DFT results

compound	symmetry	case	functional	remark	result	measured
ordered Sb2Se0.5Te2.5	P2/m	-	RPBE+D3	doubtful: the gap is so narrow that the bands may be crossed or inverted	theoretical minimum direct energy gap 0.125 eV	-
S6Sn2Ti	P-3m1	vanadium atom occupying a Ti lattice site, site fraction 1/4	vdW-DF2	-	largest on-site spin moment 1.152 μB	-
As3Ga2In	P3m1	(11-20) face, 8.4-Å-thick slab	GGA-PBE	-	IP 4.96 eV	-
AsLiSe2	C2/m	(110) face, 5.4-Å-thick slab	HSE06@PBE	-	theoretical band gap Eg 0.55 eV	bulk AsLiSe2 (Cc): optical gap 1.06 eV (at an unstated temperature)
Al2AsO8P	I-4	Cd atom occupying an Al lattice site (CdAl), site fraction 1/4	GGA-PBEsol	-	energy of substitution 7.46 eV	-
B2 HfRu	Pm-3m	(110) face, 11.3-Å-thick slab	WC	-	average DOS within approximately ±0.2 eV of the Fermi level 0.602 states/eV per atom	-
ordered CoGe0.25Si0.75	Pm	-	GGA-PBEsol	-	theoretical band gap Eg 0.00 eV	-
CoFeNi6	P4/mmm	neutral Co-on-Ni antisite (CoNi) (next to 4 Fe and 8 Ni), supercell size: 32 atoms	GGA-PBEsol	-	average DOS within approximately ±0.4 eV of the Fermi level 1.131 states/eV per atom; spin polarization around the Fermi energy -66.74 %; cell spin magnetic moment 34.68 μB; largest on-site spin moment 2.773 μB	-
ordered Mg0.5Hg0.5Te	R3m	(11-20) face, 4.6-Å-thick slab	DFT-LDA	-	IP 5.70 eV	-
L12 Ag3In	Pm-3m	neutral In vacancy (VIn), supercell size: 32 atoms	DFT-LDA	-	mean outward displacement of first-shell atoms from the defect site -0.055 angstrom; maximum host-atom displacement Δr_max 0.055 angstrom	-
SSn	Pnma	(010) face, 6.0-Å-thick slab	r²SCAN	doubtful: it includes the strain energy of another functional's geometry	surface energy per unit area 0.44 J/m^2	-
O6Sr2TiZr	I4/m	(100) face, 5.6-Å-thick slab	GGA-PBE	-	IP 5.32 eV	-
AlGa4InP6	P3m1	Fe atom occupying a Ga lattice site (FeGa) (site 1 of 4), site fraction 1/12	r²SCAN	-	theoretical gap between the highest occupied and lowest unoccupied levels 0.087 eV	-
AgMgN	Pnma	(010) face, 5.4-Å-thick slab	GGA-PBEsol	-	surface energy per unit area 1.27 J/m^2	-
InGaPSb	R3m	Cd substituting for Ga, 1 in 7	GGA-PBE	-	unit-cell parameter a 4.265 angstrom; c lattice constant 21.67 angstrom; average distance from the dopant site to its 4 nearest neighbors 2.719 angstrom; ΔV/V (per-atom volumes) 0.121 %	-
Ge2Si	C2/m	-	HSE06@PBE	-	theoretical band gap Eg 1.03 eV	-
Cs2Y2Cd2Te5Se	Amm2	-	PET-OMat-S+D3(BJ) (machine-learned potential)	-	G_Hill 15.04 GPa; VRH Young's modulus 37.21 GPa; maximum zone-centre phonon frequency ω_max of the modelled cell 182.2 cm-1; energy relative to the composition-weighted average of CsYCdSe3 and CsYCdTe3 in their Cmcm forms -0.973 meV per atom; Poisson's ratio νH in the Hill approximation 0.237; longitudinal sound speed in the polycrystalline material 2.831 km s⁻¹	-
Ga2NP	Pmn2_1	-	MACE-MPA-0 (machine-learned potential)	-	mean atomic volume 16.0 Å³ per atom	-
GeRh	P6_3mc	-	DFT-LDA	-	theoretical band gap Eg 0.00 eV	GeRh (P213): band gap 0 eV (metallic, no gap)
InGaAsSb	Pm	neutral As vacancy (next to 3 Ga and 1 In), 32-atom cell	MS2	-	theoretical gap between the highest occupied and lowest unoccupied levels 0.000 eV	-
V	Im-3m	-	WC	-	average DOS within approximately ±0.4 eV of the Fermi level 1.563 states/eV per atom	-
Al3GaO6	R3	Si substituting for Ga, 1 in 4	GGA-PBE	-	theoretical maximum gap around the Fermi energy 4.675 eV; theoretical gap between the highest occupied and lowest unoccupied levels 0.000 eV	Al3GaO6 (alloy, R-3c): band gap 7.88 eV (film, XPS energy-loss onset)
AgHfRbTe3	P2_1/m	-	DFT-LDA	doubtful: it includes the strain energy of another functional's geometry	E_form -0.77 eV atom⁻¹	-
TiVSi4	P2/c	(001) surface, 8.1 Å film	revPBE	doubtful: it includes the strain energy of another functional's geometry	surface energy per unit area 2.26 J/m^2	-